formula	symmetry	method	remark	result	observed
CsMnTe2	I-4m2	GGA-PBE	-	largest atomic moment 3.84 μB; magnetisation 0.31 T; size of the spin polarisation at Fermi level 100 %; lead of parallel spins over the best other order 23 meV per magnetic atom	-
LiEuO₂	No. 62	r²SCAN	-	largest atomic moment 5.94 μB; magnetisation 1.33 T; lead of parallel spins over the best other order 6 meV per magnetic atom	-
LiO₃	No. 43	r²SCAN	the magnetic order is undecided	largest atomic moment 0.31 μB; magnetisation 0.00 T; lead of parallel spins over the best other order 0.0 meV per magnetic atom	-
CaMn₂Ni₃	No. 191	r²SCAN	-	largest atomic moment 3.60 μB; magnetisation 1.15 T; size of the spin polarisation at Fermi level 1 %; lead of parallel spins over the best other order 32.1 meV per magnetic atom	-
La₂Mn₂I	No. 127	GGA-PBE	-	largest atomic moment 3.00 μB; magnetisation 0.49 T; size of the spin polarisation at Fermi level 49 %; lead of parallel spins over the best other order 33 meV per magnetic atom	-
LuCr₃Se₆	No. 12	r²SCAN+rVV10	-	largest atomic moment 2.92 μB; magnetisation 0.00 T; lead of parallel spins over the best other order -1 meV per magnetic atom	-
CeSi₂	No. 191	r²SCAN	-	largest atomic moment 0.73 μB; magnetisation 0.00 T; size of the spin polarisation at Fermi level 0.0 %; lead of parallel spins over the best other order -22 meV per magnetic atom	-
Gd2Bi	P63/mmc	GGA-PBE	-	largest atomic moment 7.43 μB; magnetisation 2.00 T; size of the spin polarisation at Fermi level 61 %; lead of parallel spins over the best other order 15 meV per magnetic atom	-
BaPdRuO₅	No. 63	r²SCAN	-	largest atomic moment 0.91 μB; magnetisation 0.00 T; size of the spin polarisation at Fermi level 0.0 %; lead of parallel spins over the best other order -74.8 meV per magnetic atom	-
Ag₂FeI₄	No. 121	r²SCAN+U+rVV10	-	largest atomic moment 3.60 μB; magnetisation 0.00 T; lead of parallel spins over the best other order -1 meV per magnetic atom	-
Ca₂CuO₃	No. 71	r²SCAN	-	largest atomic moment 0.48 μB; magnetisation 0.00 T; lead of parallel spins over the best other order -84.5 meV per magnetic atom	ordered moment 0.09 μB (quasi one-dimensional corner-sharing Cu-O chain structure, single crystal, for Cu, zero-field muon spin relaxation)
KCuF₄	No. 12	r²SCAN	-	largest atomic moment 1.10 μB; magnetisation 0.00 T; lead of parallel spins over the best other order -305.7 meV per magnetic atom	-